Simulation summary

Task: estimate the HSE06 hybrid DFT result for Sr2ZnO2ClBr (space group I4mm).
Answer: me* 0.35 m₀

Q: What does PET-OMat-S+D3(BJ) (machine-learned potential) give for KGeP (space group P3m1)?
A: The compression modulus is 36 GPa.

Q: What does DFT (PBEsol) give for Ba2InO3F (space group P4/nmm) (-2% biaxial strain in the (001) plane)?
A: The ΔE vs. the undeformed cell is 7.003 meV atom⁻¹ and the average in-plane normal stress (+ tensile, − compressive) is -3.396 GPa.

Task: estimate the r2SCAN meta-GGA result for PbNi2Sn2O7 (space group I4/mmm) (remark: not the ground state).
Answer: magnetic moment 0.33 μB/atom

Task: estimate the DFT (PBEsol) result for Hg5SSe3Te (space group R3m).
Answer: C44 12.09 GPa, Poisson's ratio (Voigt–Reuss–Hill average) 0.372, longitudinal sound velocity vl (polycrystalline) 2.938 km/s, aggregate shear-wave velocity VS 1.327 km/s and ΘD (elastic) 144.7 K

Q: What does HSE06 hybrid DFT give for sodium manganese hydride (Na3MnH6) (space group R-3) (-3.6% biaxial strain in the (11-20) plane)?
A: The theoretical bandgap is 2.45 eV.

Q: What does HSE06 hybrid DFT give for trigonal BaSi2 (-1.2% uniaxial strain along [0001]) (remark: without LO-TO splitting)?
A: The top zone-centre optical mode is 410 cm^-1.
Measurements on BaSi2 (orthorhombic, Pnma) find a highest zone-centre phonon of 486 cm⁻¹ (film, Raman microscopy).

Q: What does DFT (PBEsol) give for the La-Zn-Ga-Al compound LaZn2GaAl (space group Imm2) (remark: without LO-TO splitting)?
A: The top zone-centre optical mode is 269 cm^-1.

Q: What does r2SCAN meta-GGA give for ZnSbSe (space group Pmn21)?
A: The volume is 23.5 Å3/atom.

Q: What does HSE06 hybrid DFT give for strontium zinc antimonide (SrZnSb) (space group C2/m)?
A: The theoretical smallest valence-to-conduction band gap at the same k-point is 0.985 eV.

Q: What does r2SCAN meta-GGA give for Zn4AsPN6 (space group Cm)?
A: The one-third of the trace of the high-frequency dielectric tensor is 5.354 and the directionally averaged long-wavelength refractive index is 2.314.

Q: What does r2SCAN meta-GGA give for the Ca-Al-Sn compound Ca3Al4Sn2 (space group P-62m)?
A: The electrical resistivity at 300 K is 28.2 μΩ·cm.

Q: What does LC-ωPBE give for Li2SnSSe2 (space group Imm2)?
A: The theoretical smallest valence-to-conduction band gap at the same k-point is 6.772 eV, the VRH shear modulus G is 14.57 GPa, the Hill Young's modulus EH is 38.34 GPa, the Poisson's ratio (Voigt–Reuss–Hill average) is 0.316, the longitudinal sound velocity vl (polycrystalline) is 3.776 km/s and the aggregate shear-wave velocity VS is 1.958 km/s.

Q: What does r2SCAN meta-GGA give for the Ta-W compound TaW4 (space group I4/mmm)?
A: The density ρ is 18.73 g cm⁻³, the average nearest-neighbor distance is 2.745 Å, the a-axis lattice constant is 3.187 Å, the c-axis lattice parameter is 16.00 Å and the avg. 1NN shell distance (W site) is 2.878 Å.

Task: estimate the HISS result for CuGaSeTe (space group I2_12_12_1).
Answer: highest phonon frequency at q = 0 for the cell used in the calculation 235.7 cm^-1

Q: What does r2SCAN meta-GGA give for IrPdSi (space group F-43m)?
A: The electrical resistivity at 300 K is 3.6 μΩ·cm.

Q: What does rev-vdW-DF2 give for tin zirconium selenide (SnZrSe4) (space group I-4)?
A: The me* is 0.70 m₀.

Q: What does HISS+SOC give for AgHg2GaS4 (space group I-42m)?
A: The ΘD (elastic) is 217.9 K.

Q: What does r2SCAN meta-GGA give for scandium aluminum oxide (ScAlO3) (space group P2_1/m)?
A: The a-axis lattice constant is 5.157 Å, the lattice parameter b is 3.236 Å, the c-axis lattice parameter is 7.434 Å, the density ρ is 3.364 g cm⁻³, the average nearest-neighbor distance is 1.847 Å and the conventional-cell β is 107.4 °.
In experiments on ScAlO3 (perovskite, Pnma), the density is 4.28 g/cm³.

Q: What does DFT (PBEsol) give for ordered Sn0.2Ge0.8 (space group R3m) (+0.8% uniaxial strain along [0001])?
A: The density of states within about 0.2 eV of the Fermi energy is 0.060 states/eV per atom, the ΔE vs. the undeformed cell is 0.586 meV atom⁻¹ and the stress along the uniaxial loading direction (positive for tension) is 0.857 GPa.

Q: What does DFT-LDA give for Pb3Ge2Sn (space group Imm2)?
A: The E_form is 0.20 eV/atom.

Q: What does PET-OMat-S (machine-learned potential) give for Zr3CoNi2Al3 (space group P-62m)?
A: The wavenumber of the lowest-lying optical phonon at the Brillouin zone centre (negative if imaginary) is 126.7 cm^-1.

Q: What does r2SCAN meta-GGA give for Pd5Ag3 (space group Cmmm) (+0.8% uniaxial strain along [010])?
A: The volume is 15.7 Å3/atom.

Q: What does DFT (PBEsol) give for cubic CaSiO3 perovskite (space group Pm-3m) (+4.5% biaxial strain in the (110) plane, other dimensions held) (remark: without LO-TO splitting)?
A: The top zone-centre optical mode is 645 cm^-1.

Task: estimate the DFT (PBEsol) result for CdZn5STe5 (space group Cm).
Answer: harmonic mean of the directional hole effective masses 0.226 m₀, VRH shear modulus G 22.01 GPa, Hill Young's modulus EH 57.69 GPa, highest phonon frequency at q = 0 for the cell used in the calculation 290.6 cm^-1, Poisson's ratio (Voigt–Reuss–Hill average) 0.310 and longitudinal sound velocity vl (polycrystalline) 3.772 km/s

Task: estimate the MACE-MPA-0 (machine-learned potential) result for Pb3Sn3SeS5 (space group Cm) (+1.5% biaxial strain in the (100) plane) (remark: without LO-TO splitting).
Answer: top zone-centre optical mode 224 cm^-1

Task: estimate the HISS result for CuRh3 (space group I4/mmm) (on the lattice of IrRh3).
Answer: density of states within about 0.2 eV of the Fermi energy 0.588 states/eV per atom and mean Fermi speed 5.694 10⁵ m/s

Q: What does SevenNet-0 (machine-learned potential) give for barium manganese arsenide (BaMnAs) (space group P4/nmm) (remark: doubtful: it relaxed to a cell whose proportions differ from the given one's by over 8%)?
A: The volume is 31.2 Å3/atom.

Q: What does DFT (PBEsol) give for yttrium nitride (Y4N3) (space group Pm-3m)?
A: The volume is 16.3 Å3/atom.

Task: estimate the SevenNet-0 (machine-learned potential) result for SrPdPt2O6 (space group Cmmm).
Answer: VRH shear modulus G 49.58 GPa, Hill Young's modulus EH 135.4 GPa, Poisson's ratio (Voigt–Reuss–Hill average) 0.365, longitudinal sound velocity vl (polycrystalline) 5.154 km/s, aggregate shear-wave velocity VS 2.377 km/s and ΘD (elastic) 340.2 K

Q: What does PET-OMAD-S (machine-learned potential) give for hcp Pd?
A: The C44 is 28.78 GPa, the Poisson's ratio (Voigt–Reuss–Hill average) is 0.417, the longitudinal sound velocity vl (polycrystalline) is 4.465 km/s, the aggregate shear-wave velocity VS is 1.682 km/s and the ΘD (elastic) is 232.4 K.
Measurements on Pd (Fm-3m) find a Poisson's ratio of 0.374 and a Debye temperature of 275 K (from elastic constants, elastic constants extrapolated to 0 K). Measurements on Pd (fcc, Fm-3m) find a longitudinal speed of sound of 4540 m/s (293 K) and a transverse speed of sound of 1.9 km/s.

Q: What does mBEEF give for AuPd2In (space group I4/mmm)?
A: The E_form is -0.48 eV/atom.